Computed values

Calculations on Ca₂AgZn [P4/mmm] with DFT-r2SCAN (remark: doubtful) yield a ⟨v_F⟩ of 5.464 10⁵ m/s.
Calculations on NaBi2TaO6 [R3] (+1.5% biaxial strain in the (10-10) plane) with DFT-r2SCAN yield a volume of 14.6 Å^3/atom.
Calculations on Sr4AgAs [P2/m] (on the lattice of Ba4AgAs) with HSE06+D3(BJ) yield a density of states within about 0.2 eV of the Fermi energy of 0.472 states/eV per atom.
Calculations on TlSe-type In₀.₅Ga₀.₅Te with DFT-PBEsol yield a formation energy of -0.27 eV atom⁻¹.
Calculations on LiYTe₂ [P3m1] with DFT-PBEsol yield a volume of 30.2 Å^3/atom.
Calculations on KNaAg2C4N4 [P2/m] (at 8 GPa) with DFT (LDA) yield a volume of 13.2 Å^3/atom.
With DFT-HSE06, we obtain for tetragonal WO3 [P4/ncc] a calculated band gap of 2.03 eV. When WO3 (phase not stated) is measured, the band gap is 2.7 eV (indirect, approximate).
Calculations on MgNi₂AsP [Fmm2] with HSE12 yield a calculated band gap of 0.00 eV.
With DFT-r2SCAN, we obtain for BaSrInAsO6 [F-43m] a formation energy of -2.28 eV atom⁻¹.
With DFT-r2SCAN, we obtain for CaTiB₄ [P6/mmm] a phonon-limited basal-plane resistivity at 300 K of 12.79 uOhm cm, a 300 K lattice-scattering resistivity along c of 22.03 uOhm cm, an electron-phonon coupling constant λ of 0.358 and a 300 K electron mean free path of 10.52 nm.
With HISS, we obtain for Mo3WO8 [Pm-3m] a volume of 9.7 Å^3/atom.
Calculations on ReRh2 [Immm] with LDA+SOC yield a volume of 13.6 Å^3/atom.
Calculations on InGa₂Zn [P4/mmm] with DFT-PBEsol yield a formation energy of 0.12 eV atom⁻¹.
With PET-OMat-S (machine-learned potential), we obtain for RbLaSSe [R3m] (remark: without LO-TO splitting) a highest Γ-point phonon frequency of 209 cm⁻¹.
With TM, we obtain for nickel monoboride [Cmcm] (-1.5% [010] uniaxial strain) a density of states within about 0.2 eV of the Fermi energy of 0.280 states/eV per atom, a ⟨v_F⟩ of 4.555 10⁵ m/s, a total energy per atom referenced to zero strain of 2.324 meV/atom and a σ (uniaxial, tension positive) of -6.154 GPa.
Calculations on Y2Rh2Cu [Immm] with HSEsol yield a volume of 18.7 Å^3/atom.
Calculations on Sr₂AgAuO₄ [C2/m] (ε_biax = +0.5% in the (100) plane) with PBEsol+D3(BJ) yield a total energy per atom referenced to zero strain of 0.204 meV/atom and a mean in-plane stress (negative in compression) of 0.676 GPa.
With DFT-r2SCAN, we obtain for BeCdO₂ [I4̄2d] a volume of 10.4 Å^3/atom.
Calculations on Pt6SnSb [Fm-3m] with mBEEF yield a volume of 15.8 Å^3/atom.
Calculations on HfPb [Cmcm] with DFT-HSE06 (remark: without LO-TO splitting) yield a highest Γ-point phonon frequency of 154 cm⁻¹.
Calculations on K₂AuH [R3̄m] with DFT-HSE06 yield a volume of 30.7 Å^3/atom.
Calculations on Rb₄RuO₄ [C2/m] with DFT-HSE06 yield a calculated band gap of 1.95 eV.
Calculations on CuCoPd₂As₂ [P4̄m2] with PET-OMat-S (machine-learned potential) yield a volume of 14.6 Å^3/atom.
With GFN1-xTB (tight binding), we obtain for BeSe [P4/nmm] (+0.5% uniaxial strain along [100]) (remark: without LO-TO splitting) a highest Γ-point phonon frequency of 501 cm⁻¹. In experiments on BeSe (F-43m), the highest zone-centre phonon is 501 cm⁻¹ (film, Raman scattering).
Calculations on Pb₂TeI₂ [R3̄m] with rVV10 yield a CBM effective mass of 0.22 m_0.
With DFT-r2SCAN, we obtain for LaPtGe [I4₁md] a formation energy of -1.21 eV atom⁻¹.
With PET-OMAD-S (machine-learned potential), we obtain for ScZrZn2 [Amm2] a bulk modulus B_0 of 86 GPa.
Calculations on CuFeSb [P4/nmm] with DFT-HSE06 yield a calculated band gap of 0.00 eV.
With RPA@r2SCAN, we obtain for ordered Mg₀.₇₅Hg₀.₂₅O [C2/m] a formation energy of -2.25 eV atom⁻¹.
Calculations on LaLuCu₂O₂Te₂ [P4mm] with DFT-PBEsol yield a formation energy of -1.85 eV atom⁻¹.
With optB88-vdW, we obtain for Li2TlAsI6 [R-3] (+1% uniaxial strain along [0001]) a calculated band gap of 1.86 eV.
With MACE-MPA-0 (machine-learned potential), we obtain for Ca₂HgGe [Fm3̄m] a lowest zone-center optical phonon frequency (negative if imaginary) of 71.04 cm⁻¹.